Computed values

rhombohedral AlGaNAs [R3m] by PBEsol -> formation energy -0.29 eV per atom
rhombohedral Sc4In3N7 [R3m] by r²SCAN (remark: doubtful: it includes the strain energy of another functional's geometry) -> energy relative to the R-3m order with 14% unlike pairs 7.043 meV/atom
rhombohedral InGaScAlO6 [R3], +1.5% uniaxial strain along [0001] by PBE -> lattice constant a 5.203 Å, lattice constant c 14.13 Å, density 5.301 g/cm³, mean distance to the nearest neighbour 1.989 Å, shortest distance from In to its first shell of neighbours 2.109 Å, longest distance from In to its first shell of neighbours 2.310 Å
FeB-type YNi [Pnma] by PBEsol -> density of states within about 0.2 eV of the Fermi level 0.759 states/eV per atom
monoclinic ordered NiGe0.375Si0.625 [Cm] by PBEsol -> shortest distance from Si to its first shell of neighbours 2.262 Å, longest distance from Si to its first shell of neighbours 2.741 Å
tetragonal Ca3NiReSe7 [I4mm] by PET-OMat-S (machine-learned potential) -> volume 24.4 Å³ per atom
trigonal Pr2O2Se (praseodymium oxyselenide) [P-3m1] by LDA -> net magnetic moment 0.80 μB per atom
CdHg4S5 [P3m1] by PET-OMat-S (machine-learned potential) -> shear modulus (Hill average) 16.10 GPa, Young's modulus (Hill average) 43.65 GPa, elastic constant C11 72.32 GPa, elastic constant C12 42.20 GPa, elastic constant C13 35.48 GPa, elastic constant C33 84.32 GPa
PtNi7Ge7Si [Cm], +1.6% biaxial strain in the (001) plane by r²SCAN -> volume 13.7 Å³ per atom
rhombohedral Hf4C3N [R-3m], -1.2% biaxial strain in the (11-20) plane by PBE -> density of states within about 0.2 eV of the Fermi level 0.142 states/eV per atom
tetragonal ScTiCu2 [P4/mmm], -3.6% biaxial strain in the (001) plane, other dimensions held by PBEsol -> mean distance to the nearest neighbour 2.603 Å, shortest distance from Cu to its first shell of neighbours 2.558 Å, longest distance from Cu to its first shell of neighbours 3.006 Å
tetragonal Cu3Co2Ni3 [P-4m2] by PBE -> net magnetic moment 0.61 μB per atom
tetragonal ordered CaZr0.5Ti0.5O3 [P4mm] by MACE-MPA-0 (machine-learned potential) (remark: doubtful: it relaxed to a cell whose proportions differ from the given one's by over 8%) -> formation energy -3.28 eV per atom
rhombohedral CoFe [R-3m], started as CuPt type by r²SCAN (remark: doubtful: it includes the strain energy of another functional's geometry) -> formation energy 0.01 eV per atom
trigonal ordered AgCl0.25I0.75 [P3m1] by LDA (remark: doubtful: it includes the strain energy of another functional's geometry) -> formation energy -0.40 eV per atom
Mg2GeSiO6 [R3], +2% biaxial strain in the (0001) plane by PBE+D3(BJ) -> theoretical smallest direct gap 4.171 eV
hexagonal AlBN2 [P-6m2] by LDA -> volume 11.3 Å³ per atom
BCT-zinc oxide by PW91 -> theoretical smallest direct gap 0.776 eV [experiment: ZnO (P63mc): band gap 3.37 eV (300 K)]
rhombohedral AgSn2As2 [R-3m] by AM05 (remark: doubtful: it includes the strain energy of another functional's geometry) -> formation energy 0.04 eV per atom
TiSiN2O [Cc] by TPSS -> theoretical band gap 2.66 eV
monoclinic HfNbRu2O8 [C2/m] by MACE-MPA-0 (machine-learned potential) (remark: without LO-TO splitting) -> highest zone-center phonon frequency 651 cm⁻¹
cubic scandium nitride by PBEsol -> bulk modulus 216 GPa [experiment: bulk modulus 221 GPa (powder, synchrotron XRD in a diamond anvil cell to 53.9 GPa)]
rhombohedral PtNiTe2 [R3m], -0.8% biaxial strain in the (0001) plane by PET-OMAD-S (machine-learned potential) -> volume 20.8 Å³ per atom
rhombohedral ordered PbS0.5Se0.5 [R-3m], +2% biaxial strain in the (11-20) plane by PBE -> volume 29.3 Å³ per atom